Computed values

compound & symmetry & system & theory & remark & formation energy [eV per atom] & expt. \\
\hline
SnSi3 & R3m & - & r²SCAN & doubtful: it includes the strain energy of another functional's geometry & 0.14 & - \\
CaCu5-type LaCu5 & P6/mmm & - & PBE & doubtful: it includes the strain energy of another functional's geometry & -0.14 & formation enthalpy -75.7 kJ/mol, or -0.131 eV/atom (298 K) \\
Pt2STe3 & P3m1 & - & SevenNet-0 (machine-learned potential) & doubtful: it includes the strain energy of another functional's geometry & -0.30 & - \\
HfTiO4 & P2/c & - & r²SCAN & - & -3.53 & HfTiO4 (orthorhombic alpha-PbO2 type, disordered, Pbcn): formation enthalpy -2034 kJ/mol (powder, 298 K, oxide-melt solution calorimetry with tabulated oxide enthalpies) \\
Sn3GeTe2S2Se4 & - & two-dimensional crystal & PBE & doubtful: it includes the strain energy of another functional's geometry & -0.18 & - \\
CuMg2GaS4 & I-42m & - & PBE & - & -0.99 & - \\
Cd10Hg2SeSTe10 & P1 & - & SevenNet-0 (machine-learned potential) & - & -0.45 & - \\
CuInTe2 & I-42d & - & PBEsol & doubtful: it includes the strain energy of another functional's geometry & -0.22 & formation enthalpy -107.1 kJ/mol \\
Hf3SnS5Se2Te & Cm & - & PET-MAD-S 1.6 (machine-learned potential) & - & -1.32 & - \\
K3AuGe4 & Pmmn & - & r²SCAN & - & -0.32 & - \\
Ga3B3As2N4 & Cm & - & LDA & doubtful: it includes the strain energy of another functional's geometry & -0.19 & - \\
Ta4SiC3 & Pm-3m & - & PBEsol & doubtful: it includes the strain energy of another functional's geometry & -0.14 & - \\
HfZrNb2O8 & I-42m & - & r²SCAN & doubtful: it includes the strain energy of another functional's geometry & -3.20 & - \\
Ga2PN & C2/m & - & MS2 & doubtful: it includes the strain energy of another functional's geometry & -0.17 & - \\
Ge3SnSi2N8 & Pm & - & PBE & - & -0.22 & - \\
CdZnS2 & P3m1 & - & PBEsol & - & -0.69 & - \\